DFT results

Crystal, Symmetry, System, Theory, Remark, Result, observed
Sn3SiGe2C6, No. 8, -, PBE, -, lattice constant a 5.898 Å; lattice constant b 10.22 Å; lattice constant c 5.914 Å; density 5.943 g/cm³; mean distance to the nearest neighbour 1.994 Å; β of the conventional cell 109.4 °, -
Cd2ZnSSe2, No. 8, "copper substitutional on zinc (Cu_Zn) (next to 1 S and 3 Se), x_Cu = 16.7%", PBEsol, -, theoretical widest gap near the Fermi level 0.610 eV; theoretical gap between filled and empty levels 0.000 eV, -
CuP2, No. 14, "(110)-oriented surface, 7.1 Å thin film", r2SCAN, -, mean distance to the nearest neighbour 2.229 Å; distance between the film's outermost nuclei 6.171 Å; shortest distance between two atoms 2.198 Å, -
In5GaBAlP8, No. 6, -, PET-OMAD-S (machine-learned potential), -, shear modulus (Hill average) 35.16 GPa; Young's modulus (Hill average) 90.89 GPa; highest zone-centre vibration of the computed cell 623.5 cm⁻¹; energy of mixing from In5Ga2AlP8 and In5B2AlP8 in the Pm structure 3.477 meV/atom, -
NbMoSe4, No. 51, "2D slab, 1-layer slab", PBE+D3(BJ), -, cleavage energy 0.6 J/m2, -
In3AlGa2N6, No. 8, -, PBE, -, theoretical band gap 0.6 eV, -
MoTi3S8, Cmmm, -, HSE06, -, theoretical band gap 0.0 eV, -
InAlAsSb, No. 160, "germanium substitutional on arsenic (Ge_As), on 1 of 7 sublattice sites", PBE+D3, -, density of states within about 0.4 eV of the Fermi level 0.135 states/eV per atom, -
NiCu2, No. 225, "(110)-oriented surface, 11.3 Å thin film", r2SCAN+rVV10, -, surface energy 1.7 J/m2, -
Al3BN4, No. 111, "neutral aluminum self-interstitial (Al_i), 32-atom supercell at +2.4% equibiaxial strain parallel to (001), pure elements as reservoirs", PBEsol, -, formation energy 4.2 eV, -
CuPt-ordered In2PAs, -, "(11-20)-oriented surface, 10.6 Å thin film", PET-MAD-S 1.6 (machine-learned potential), -, surface energy 0.6 J/m2, -
rock-salt ZrN, No. 225, "neutral zirconium vacancy (V_Zr), in the zirconium-rich limit, using a cell of 32 atoms", PET-MAD-S 1.6 (machine-learned potential), -, formation energy 2.9 eV, -
GeSi9, Cm, -, r2SCAN, -, lattice constant a 12.81 Å; lattice constant b 3.864 Å; lattice constant c 9.462 Å, -
ZrTi3N4, No. 166, "(11-20)-oriented surface, 4.6 Å thin film", PBE, -, mean distance to the nearest neighbour 2.089 Å; distance between the film's outermost nuclei 3.071 Å; shortest distance between two atoms 2.014 Å, -
B1 ZnO, -, "neutral zinc vacancy (V_Zn), simulation box of 32 atoms", PBE, -, net spin moment of the cell 1.975 μB; largest spin moment on one atom 0.116 μB, -
CaGe, No. 63, -, PBE, -, density of states within about 0.2 eV of the Fermi level 0.429 states/eV per atom, -
Hf3TiO8, I-42m, "neutral O interstitial, 24-atom cell, from the pure elements", PBEsol, doubtful, formation energy 1.7 eV, -
SnGeBi4Se8, No. 8, "2D slab, thickness of 2 layers", PBE+D3(BJ), "doubtful: the k-mesh, or the interpolation on it, may be too coarse", work function 5.6 eV, -
LiF, -, "neutral fluorine self-interstitial (F_i), in the lithium-rich limit, using a cell of 32 atoms", PW91, doubtful: it includes the strain energy of another functional's geometry, formation energy 8.4 eV, -
C54-TiSi2, -, -, PBEsol, -, density of states within about 0.2 eV of the Fermi level 0.370 states/eV per atom, -
Sb2Te3, -, 2D slab, PBE0@PBE, -, electron affinity 3.7 eV, -
NaLiNb2O6, R3, -, r2SCAN, -, lattice constant a 5.337 Å; lattice constant c 13.88 Å, -
Mg6S2Se3Te, No. 156, "chlorine substitutional on sulfur (Cl_S) (site 1 of 2), on 1 of 6 sublattice sites", r2SCAN, "doubtful: the moment doesn't fit the electron count, so bands are partly filled on this k-mesh", net spin moment of the cell 0.778 μB; largest spin moment on one atom 0.021 μB, -
YNiRh4, No. 65, -, PBE, -, formation energy -0.3 eV/atom, -
Bi2Se3, No. 62, "(010)-oriented surface, 8.2 Å thin film", LDA, -, theoretical band gap 1.1 eV, "bulk Bi2Se3 (rhombohedral tetradymite, R-3m): band gap = 0.22 eV (10 K, luminescence)"
δ-AuSn, No. 194, "(11-20)-oriented surface, 6.5 Å thin film", PET-OMAD-S (machine-learned potential), -, surface energy 0.8 J/m2, -
WC-type NbN, P-6m2, "(11-20) surface, 5.8 Å film", PW91, -, work function 3.6 eV, NbN (phase not stated): work function = 3.92 eV
Cs2TaCl6, No. 225, "antimony substitutional on tantalum (Sb_Ta), on 1 of 4 sublattice sites", r2SCAN, -, lattice constant a 10.44 Å; mean distance from the doped site to its 6 nearest neighbours 2.659 Å; change in volume per atom 2.288 %, -
MnP-type PtGe, Pnma, "(100) surface, 5.7 Å film", PBE, doubtful, density of states within about 0.2 eV of the Fermi level 0.578 states/eV per atom, -
MoGeSi, Cmcm, "(001) surface, 9.3 Å film", PBE, -, surface energy 1.8 J/m2, -
RuFe2Ni3, No. 123, "(110)-oriented surface, 7.1 Å thin film", PBEsol, -, surface energy 2.7 J/m2, -
HfSiO4, Cmmm, "(010) surface, 13.1 Å film", HSE06@PBE, -, ionization energy 8.5 eV, -